Calculated properties

compound & space group & functional & result & experimental value \\
\hline
Hf$_2$S & P6$_3$/mmc, #194 & DFT (PBE) & lattice parameter along the a axis 3.386 Å; c-axis lattice parameter 11.81 Å; density ρ 11.02 g/cm3; average distance from each atom to its closest neighbor 2.632 Å; separation of the closest pair of atoms 2.632 Å & a = 3.377, c = 11.851 Å (powder, X-ray diffraction), density 11 g/cm³ (x-ray) \\
In2AsSb & Pmn21 & MACE-MPA-0 (machine-learned potential) & formation energy from the elements -0.17 eV atom⁻¹ & - \\